WC gives a neutral lithium-site vacancy (site 5 of 5) in Li₈TeSe₃O₁₆ (P2, No. 3) (28-site supercell) (remark: doubtful: the cell, or its vacuum, may be too small for this result) a calculated widest DOS gap near the Fermi level EF of 1.538 eV and a calculated energy separation between the highest filled and lowest empty states of 0.769 eV.

vdW-DF3-opt2 predicts that a neutral strontium self-interstitial in strontium orthostannate (Pbam, No. 55) (28-site supercell) (remark: doubtful) has a calculated widest DOS gap near the Fermi level EF of 0.522 eV. When undoped Sr2SnO4 (Cmce) is measured, the optical gap is 4.6 eV (roughly, at an unstated temperature, by optical absorption).

PBE0 predicts that selenium at the nitrogen position (site 2 of 3) in alpha-triphosphorus pentanitride (C2/c, No. 15) (1/20 substitution) has a calculated widest DOS gap near the Fermi level EF of 1.928 eV, a calculated energy separation between the highest filled and lowest empty states of 1.733 eV, a total magnetic moment per cell of 1 Bohr magnetons and a maximum atom-resolved spin moment of 0.105 Bohr magnetons. Measurements on P3N5 (amorphous) find an optical gap of 5.1 eV (film, approximate value).

DFT (PBEsol) gives a neutral tin self-interstitial in Na₂SnBr₄ (Cmmm, No. 65) (28-site supercell) a calculated widest DOS gap near the Fermi level EF of 1.628 eV and a calculated energy separation between the highest filled and lowest empty states of 0.471 eV.